crystal	symmetry	case	functional	result	observed
AuF6Sc	R-3	-	SevenNet-l3i5 (machine-learned potential)	energy of formation -2.42 eV/atom	-
Ag2GaGeSr	I4mm	-	HSE06	lowest optical phonon at the zone centre (negative if imaginary) 51.48 cm⁻¹	-
O3PtSi	C2/m	-	r2SCAN+rVV10	energy of formation -1.75 eV/atom	-
AsNbSi3Ta	Cm	at the lattice parameters of TaNbAsP3	MACE-MPA-0 (machine-learned potential)	lowest optical phonon at the zone centre (negative if imaginary) 73.63 cm⁻¹	-
As2BeK4	R-3m	-	DD-PBE0+SOC	theoretical smallest direct gap 2.070 eV	-
CaMg6Sb6Sr2	P-31m	-	sX-LDA	theoretical band gap 1.20 eV	-
Ge2PbSi	C2/m	-	r2SCAN	lowest optical phonon at the zone centre (negative if imaginary) 33.90 cm⁻¹	-
Tl3In2P3S3	Pmm2	-	HSE06	theoretical band gap 0.77 eV	-
NbO4Y	Cmmm	-	MVS	theoretical smallest direct gap 3.129 eV	NbO4Y (C2/c): band gap 4.4 eV (transmittance)
Ga2Ge3InLa3Y3	C2	-	HSE06	volume 26.3 Å³/atom	-
ordered Sn0.625Si0.375	P-43m	-	evGW@r2SCAN	theoretical band gap 0.36 eV	-
ordered ZnS0.75Se0.25	R3m	-	r2SCAN	density 4.458 g/cm³; mean distance to the nearest neighbour 2.345 Å; lattice constant a 3.859 Å; lattice constant c 37.84 Å; mean distance from the Zn site to its 4 nearest neighbours 2.364 Å	-